Calculated properties

Calculations on AlBiO3 in Pm-3m (in the unit cell of TiBiO3) with DFT-PBEsol yield a calculated band gap of 1.11 eV.

With HSEsol, we obtain for ordered Sn0.3Si0.7 in R3m (under biaxial strain of -2.4% in the (0001) plane) a calculated band gap of 0.38 eV.

Calculations on Ge3Si3N8 in Pm (-2.4% biaxial strain in the (100) plane) with HSE06@PBE yield a calculated band gap of 4.65 eV.

Calculations on Sb2WO6 in Aea2 with DFT (LDA) yield a calculated band gap of 0.99 eV. Measurements on Sb2WO6 (P-1) find a band gap of 2.38 eV (nanostructure, UV-vis absorption edge of a suspension).

With r2SCAN+rVV10, we obtain for NaVO2 in C2/m (+2.4% (100) biaxial strain, out-of-plane dimension fixed) a calculated band gap of 0.00 eV.

With rSCAN, we obtain for VTa2NbO8 in Cmmm (under biaxial strain of -3% in the (010) plane) a calculated band gap of 0.00 eV.

With HSE06@PBE, we obtain for rock-salt CaSe in Fm-3m a calculated band gap of 3.07 eV. Experiment gives it a band gap of 3.85 eV.

With DFT-r2SCAN, we obtain for SnSi5Ge6 in C2 a calculated band gap of 0.70 eV.

With rSCAN, we obtain for ordered Sn0.5Si0.125Ge0.375 in P3m1 a calculated band gap of 0.00 eV.

Calculations on SrSnZr2O6 in Pmm2 with HSE06@PBE yield a calculated band gap of 4.22 eV.

Calculations on CuS in P42/mmc (+0.8% strain applied along the [100] axis) with WC yield a calculated band gap of 0.00 eV.

With PW91, we obtain for TaNb2C3 in Immm (under biaxial strain of -2.4% in the (100) plane) a calculated band gap of 0.00 eV.

Calculations on GaAlAs2 in P3m1 (-1.6% biaxial strain in the (0001) plane) with GW (G0W0 from PBE) yield a calculated band gap of 1.60 eV.

With DFT-PBEsol, we obtain for CuMn2AsSe4 in Cm (+2% (001) biaxial strain, out-of-plane dimension fixed) a calculated band gap of 0.29 eV.

With DFT-PBE, we obtain for a sheet of GeSSe (remark: doubtful: the gap is so narrow that the bands may be crossed or inverted) a calculated band gap of 0.10 eV.

Calculations on AlBNP in R3m with DFT-PBEsol yield a calculated band gap of 0.62 eV.